At the HSE06 level, MoRhAl (Imm2) (lattice parameters set to MoRhCu values) shows a calculated energy band gap of 0.00 eV.

According to r2SCAN, MgCd2STe2 (P3m1) has a softest optical mode frequency at q = 0 (negative if unstable) of 26.62 cm-1.

At the revPBE0 level, Sn₂As₂Te₅ (P3̄m1) ((0001) in-plane biaxial strain of +1%) (remark: doubtful) shows a calculated minimum direct band gap of 0.775 eV.

According to PET-MAD-S 1.6 (machine-learned potential), MoO₃ (molybdic oxide) (P4̄2₁m) has a volume per atom of 14.2 A^3/atom. Experiment gives MoO3 (Pnma) a volume of 12.69 Å³/atom (diffraction).

According to WC, Y₂AgC (R3̄m) has an average DOS within approximately ±0.2 eV of the Fermi level of 0.913 states/eV per atom and a Fermi-surface average of v_F of 2.890 10⁵ m/s.

According to r2SCAN+D3(BJ), 3R-tungsten disulphide (uniaxial strain ε = -1.2% along [11̄00]) (remark: doubtful: the differences between the cells may be largely numerical noise or rounding) has a phonon thermal conductivity along the c-axis at room temperature of 3.172 W/(m K). As measured, unstrained WS2 (P63/mmc) has a thermal conductivity of 2.9 W/(m K) (along c, 295 K, frequency-domain thermoreflectance).

At the mBEEF level, BeZnTe₂ (R3m) (biaxially strained by +2.4% in the (0001) plane, cell otherwise fixed) shows a ΔE vs. the undeformed cell of 13.47 meV atom⁻¹ and a direction-averaged in-plane stress σ_ip (positive for tension) of 2.485 GPa.

At the r2SCAN+D4+SOC level, CuAgGa4As2S4 (C222) shows an effective mass of electrons of 0.11 m₀.

At the PBEsol level, ordered ZnZr₀.₅Ti₀.₅ (P4mm) shows a room-temperature resistivity of 41.1 micro-ohm cm.

At the PBEsol level, TaMo₂W₃ (P4/mmm) (lattice parameters set to TaNb₂W₃ values) shows a ρλ along the c-axis of 9.183 10⁻¹⁶ Ω m².

At the r2SCAN+D3(BJ) level, In2S2Se (R-3m) shows a calculated minimum direct band gap of 1.060 eV.

At the MS2 level, rock-salt GaN (Fm-3m) (-1% biaxial strain in the (111) plane) shows a ΔE vs. the undeformed cell of 4.065 meV atom⁻¹ and a direction-averaged in-plane stress σ_ip (positive for tension) of -6.393 GPa.

According to r2SCAN0, K2BaMo2O8 (R-3m) (-2% uniaxial strain along [1-100]) has a calculated energy band gap of 7.04 eV.

At the r2SCAN level, Rh₃Pt (Cmmm) shows a room-temperature resistivity of 6.6 micro-ohm cm.

At the r2SCAN level, TiNbCN (I4̄m2) shows a volume per atom of 10.4 A^3/atom.

At the PBEsol+U level, LiTiNO (Pmmn) shows a m_h* (harmonic average over directions) of 0.387 m₀.

According to HISS+SOC, LaScCu₂O₄ (P3̄m1) has a calculated energy band gap of 4.14 eV.

At the PBEsol level, Mg₂ZnO₃ (Cmc2₁) shows a mean phonon thermal conductivity κ_ph at a temperature of 300 K of 26.67 W/(m K) and an isotopically pure lattice thermal conductivity κ_pure at room temperature, averaged over x, y and z of 28.28 W/(m K).

According to PBEsol, Sc₄RhPd₃ (P4/mmm) has a ΔE_f of -0.92 eV per atom.

According to r2SCAN, ordered CaCuP₀.₅As₀.₅ (P6̄m2) (uniaxial strain ε = -0.8% along [11̄00]) has an average DOS within approximately ±0.2 eV of the Fermi level of 0.113 states/eV per atom, a ΔE vs. the undeformed cell of 0.667 meV atom⁻¹ and a tension-positive uniaxial stress of -1.338 GPa.

According to PET-OMAD-S (machine-learned potential), ordered SnS₀.₁₂₅Se₀.₇₅Te₀.₁₂₅ (Cmmm) has a bulk modulus K of 52 GPa.

At the vdW-DF2 level, ordered Na₀.₅Li₀.₅SrCl₃ (R3) shows a volume per atom of 27.9 A^3/atom.

At the mBEEF level, LaZnGe (P6/mmm) (remark: doubtful: it includes the strain energy of another functional's geometry) shows a ΔE_f of -0.55 eV per atom.

According to r2SCAN, Pt₂Ag₅ (C2/m) has a calculated energy band gap of 0.00 eV.

According to HSE06, YInO₃ (yttrium indium oxide) (Pna2₁) (lattice parameters set to BiInO₃ values) has a calculated energy band gap of 3.61 eV. As measured, unstrained YInO3 (P63cm) has a band gap of 3.8 eV (powder, diffuse reflectance edge).

At the TASK level, YSc₂GaN₄ (Pmmm) shows a m_h* (harmonic average over directions) of 0.416 m₀.

According to SevenNet-0 (machine-learned potential), LaCuO₂ (P6₃/mmc) has a G_Hill of 23.76 GPa, an E_Hill of 65.89 GPa, a stiffness matrix element C11 of 139.3 GPa, a stiffness matrix element C12 of 67.41 GPa, a stiffness matrix element C13 of 71.18 GPa and a stiffness matrix element C33 of 182.2 GPa.

According to HSE06, Mg4BiPN6 (Cm) has a calculated energy band gap of 2.49 eV.

At the r2SCAN level, MgBe₂Se₃ (Cc) (lattice parameters set to MgBe₂S₃ values) shows a ⟨d_NN⟩ of 2.173 Å and an average distance from the Se site to the atoms in its nearest-neighbour shell of 2.170 Å.

At the LDA level, Co₂CrS₄ (P4̄2m) (remark: doubtful: it relaxed to a cell whose proportions differ from the given one's by over 8%) shows a ΔE_f of -0.63 eV per atom.

According to HSE06, MgMnSe₂ (Cm) (remark: not the ground state) has a ΔE_f of -1.22 eV per atom.

At the r2SCAN+D4 level, KBaBi (F4̄3m) shows a highest phonon frequency at q = 0 for the cell used in the calculation of 111.5 cm-1.